Calculated properties

Compound	Symmetry	System	expt.	Theory	Remark	Result
vanadium aluminum carbide MAX phase	-	at 6 GPa	-	DFT (LDA)	-	density of states within about 0.2 eV of the Fermi level 0.520 states/eV per atom
α-Sn	Fd-3m	+3% biaxial strain in the (001) plane	-	DFT-r2SCAN	-	density of states within about 0.2 eV of the Fermi level 0.050 states/eV per atom; energy relative to the unstrained cell 12.78 meV/atom; mean in-plane stress, positive in tension 1.819 GPa
TiGa$_{2}$	P6/mmm	-	-	DFT (LDA)	-	density of states within about 0.2 eV of the Fermi level 0.991 states/eV per atom; mean Fermi velocity 2.466 10⁵ m/s; largest spin moment on one atom 0.000 μB
TiRhCoAl	P4mm	-	-	DFT-PBE	-	density of states within about 0.2 eV of the Fermi level 0.658 states/eV per atom; mean Fermi velocity 2.602 10⁵ m/s; Drude plasma energy (mean over directions) 3.238 eV; Drude plasma energy (in the basal plane) 3.674 eV; resistivity times mean free path, ρλ (mean over directions) 14.71 10⁻¹⁶ Ω m²; resistivity times mean free path, ρλ (in the basal plane) 11.26 10⁻¹⁶ Ω m²
TaWC	P3m1	on the lattice of TaNbC	-	BLYP+SOC	-	density of states within about 0.2 eV of the Fermi level 0.402 states/eV per atom; mean Fermi velocity 5.674 10⁵ m/s
fluorite-type AuGa$_{2}$	-	ε_[001] = +3%, uniaxial	-	PBE+D4	-	density of states within about 0.2 eV of the Fermi level 0.312 states/eV per atom; mean Fermi velocity 10.98 10⁵ m/s; energy relative to the unstrained cell 2.618 meV/atom; uniaxial stress, positive in tension 1.306 GPa
MoSiC2	R3m	-	-	optB88-vdW	-	density of states within about 0.2 eV of the Fermi level 0.390 states/eV per atom; mean Fermi velocity 2.998 10⁵ m/s
ScAg$_{2}$	I4/mmm	keeping the ScCu$_{2}$ lattice	-	optB86b-vdW	-	density of states within about 0.2 eV of the Fermi level 0.330 states/eV per atom; mean Fermi velocity 5.597 10⁵ m/s
RuNbN$_{2}$	P$\bar{3}$m1	-	-	AM05	-	density of states within about 0.2 eV of the Fermi level 0.596 states/eV per atom
1T-niobium ditelluride	P$\bar{3}$m1	keeping the PdTe$_{2}$ lattice	-	DFT-PBEsol	-	density of states within about 0.2 eV of the Fermi level 1.319 states/eV per atom; mean Fermi velocity 2.646 10⁵ m/s
fluorite-type cobalt disilicide	Fm$\bar{3}$m	ε_[001] = -3%, uniaxial	-	optB88-vdW	-	density of states within about 0.2 eV of the Fermi level 0.353 states/eV per atom; mean Fermi velocity 7.226 10⁵ m/s; energy relative to the unstrained cell 4.634 meV/atom; uniaxial stress, positive in tension -3.890 GPa
TaSiC$_{2}$	R3m	-	-	WC	-	density of states within about 0.2 eV of the Fermi level 0.378 states/eV per atom; mean Fermi velocity 3.804 10⁵ m/s
Ti$_{2}$NbCN$_{2}$	I4/mmm	keeping the Ti$_{2}$HfCN$_{2}$ lattice	-	DFT-PBEsol	-	density of states within about 0.2 eV of the Fermi level 0.366 states/eV per atom; Drude plasma energy (mean over directions) 6.272 eV; Drude plasma energy (in the basal plane) 7.037 eV; Drude plasma energy (along c) 4.357 eV; resistivity times mean free path, ρλ (mean over directions) 8.413 10⁻¹⁶ Ω m²; resistivity times mean free path, ρλ (in the basal plane) 6.788 10⁻¹⁶ Ω m²
rock salt tantalum carbide	-	at 8 GPa	TaC (B1, Fm-3m) at ambient pressure: C11 = 595 GPa (single crystal, ultrasonics), C12 = 150 GPa (single crystal, neutron data); TaC (Fm-3m) at ambient pressure: shear modulus = 216 GPa (room-temperature experiment of Brown et al. 1966), Young's modulus = 560 GPa	DFT-PBEsol	-	density of states within about 0.2 eV of the Fermi level 0.300 states/eV per atom; mean Fermi velocity 9.998 10⁵ m/s; shear modulus (Hill average) 242.2 GPa; Young's modulus (Hill average) 599.5 GPa; elastic constant C11 849.8 GPa; elastic constant C12 145.9 GPa
B32 lithium aluminide	-	-	-	DFT-r2SCAN	-	density of states within about 0.2 eV of the Fermi level 0.138 states/eV per atom; shear modulus (Hill average) 40.73 GPa; Young's modulus (Hill average) 96.24 GPa; elastic constant C11 79.49 GPa; elastic constant C12 35.77 GPa; elastic constant C44 61.72 GPa
YGa2	P6/mmm	+3.6% biaxial strain in the (0001) plane, other dimensions held	-	AM05	-	density of states within about 0.2 eV of the Fermi level 0.523 states/eV per atom; mean Fermi velocity 5.601 10⁵ m/s; energy relative to the unstrained cell 34.16 meV/atom; mean in-plane stress, positive in tension 6.905 GPa
β-lanthanum	-	biaxial ε$_{∥}$ = -2%, (001) plane	-	WC	-	density of states within about 0.2 eV of the Fermi level 1.727 states/eV per atom; mean Fermi velocity 4.855 10⁵ m/s
CsCl-type ZnY	-	-	-	AM05	-	density of states within about 0.2 eV of the Fermi level 1.156 states/eV per atom; mean Fermi velocity 2.895 10⁵ m/s; Drude plasma energy (mean over directions) 4.173 eV; resistivity times mean free path, ρλ (mean over directions) 10.03 10⁻¹⁶ Ω m²
fluorite-type platinum dialuminide	Fm$\bar{3}$m	-	-	DFT-r2SCAN	-	density of states within about 0.2 eV of the Fermi level 0.370 states/eV per atom; mean Fermi velocity 10.49 10⁵ m/s
fcc platinum	-	ε_[110] = +1.5%, uniaxial	unstrained Pt (Fm-3m): plasma energy = 6.6 eV (300 K, infrared Drude fit)	DFT-PBEsol	-	density of states within about 0.2 eV of the Fermi level 1.758 states/eV per atom; mean Fermi velocity 4.357 10⁵ m/s; Drude plasma energy (mean over directions) 8.825 eV; resistivity times mean free path, ρλ (mean over directions) 3.494 10⁻¹⁶ Ω m²; energy relative to the unstrained cell 1.668 meV/atom; uniaxial stress, positive in tension 2.256 GPa
L12 ZrIr$_{3}$	Pm$\bar{3}$m	-	-	optB88-vdW	-	density of states within about 0.2 eV of the Fermi level 0.678 states/eV per atom; mean Fermi velocity 5.306 10⁵ m/s
NiRu	R-3m	-	-	DFT-PBEsol	-	density of states within about 0.2 eV of the Fermi level 1.319 states/eV per atom; mean Fermi velocity 3.679 10⁵ m/s; Drude plasma energy (mean over directions) 7.534 eV; Drude plasma energy (in the basal plane) 7.885 eV; Drude plasma energy (along c) 6.779 eV; resistivity times mean free path, ρλ (mean over directions) 4.606 10⁻¹⁶ Ω m²
NbSiAs	P4/nmm	-3.6% biaxial strain in the (001) plane, other dimensions held	-	DFT (LDA)	-	density of states within about 0.2 eV of the Fermi level 0.176 states/eV per atom
TaW$_{3}$	Pm$\bar{3}$m	-	-	DFT-r2SCAN	-	density of states within about 0.2 eV of the Fermi level 1.284 states/eV per atom; mean Fermi velocity 3.623 10⁵ m/s
Heusler TiRu$_{2}$Al	-	-	-	DFT (LDA)	doubtful: the average over energy may be far from the value at the Fermi level itself, and can even change the other way	density of states within about 0.2 eV of the Fermi level 0.887 states/eV per atom
VTaN2	Imm2	-	-	DFT-PBE	doubtful	density of states within about 0.2 eV of the Fermi level 0.092 states/eV per atom
antifluorite Mg2Sn	Fm-3m	+1.5% biaxial strain in the (001) plane	-	WC+SOC	-	density of states within about 0.2 eV of the Fermi level 0.095 states/eV per atom
B1 niobium monocarbide	-	at 2.5 GPa	NbC (B1, Fm-3m) at ambient pressure: shear modulus = 188 GPa (300 K); NbC (Fm-3m) at ambient pressure: Young's modulus = 488 GPa (room-temperature experiment of Brown et al. 1966); NbC (rock salt, Fm-3m) at ambient pressure: C11 = 620 GPa (single crystal), C12 = 200 GPa (single crystal)	DFT-PBEsol	-	density of states within about 0.2 eV of the Fermi level 0.358 states/eV per atom; mean Fermi velocity 8.257 10⁵ m/s; shear modulus (Hill average) 217.8 GPa; Young's modulus (Hill average) 536.3 GPa; elastic constant C11 742.8 GPa; elastic constant C12 127.3 GPa
antiperovskite Sc$_{3}$InB	-	-	-	DFT-PBEsol	-	density of states within about 0.2 eV of the Fermi level 0.947 states/eV per atom; Drude plasma energy (mean over directions) 2.596 eV; resistivity times mean free path, ρλ (mean over directions) 17.35 10⁻¹⁶ Ω m²
L21 NbRu$_{2}$Al	-	at 6 GPa	-	DFT-PBEsol	-	density of states within about 0.2 eV of the Fermi level 0.087 states/eV per atom; shear modulus (Hill average) 134.3 GPa; Young's modulus (Hill average) 346.7 GPa; elastic constant C11 467.0 GPa; elastic constant C12 181.5 GPa; elastic constant C44 128.9 GPa
Pt2Al3	P-3m1	-	-	DFT-r2SCAN	-	density of states within about 0.2 eV of the Fermi level 0.164 states/eV per atom; Drude plasma energy (mean over directions) 5.537 eV; Drude plasma energy (in the basal plane) 6.065 eV; Drude plasma energy (along c) 4.292 eV; resistivity times mean free path, ρλ (mean over directions) 17.30 10⁻¹⁶ Ω m²; resistivity times mean free path, ρλ (in the basal plane) 14.41 10⁻¹⁶ Ω m²
fcc rhodium metal	-	at 15 GPa	Rh (Fm-3m) at ambient pressure: C11 = 413 GPa (single crystal), C12 = 194 GPa (single crystal); Rh (fcc, Fm-3m) at ambient pressure: shear modulus = 147 GPa, Young's modulus = 378 GPa (293 K, dynamic)	DFT-PBEsol	-	density of states within about 0.2 eV of the Fermi level 1.175 states/eV per atom; mean Fermi velocity 6.576 10⁵ m/s; shear modulus (Hill average) 204.4 GPa; Young's modulus (Hill average) 518.3 GPa; elastic constant C11 571.4 GPa; elastic constant C12 272.1 GPa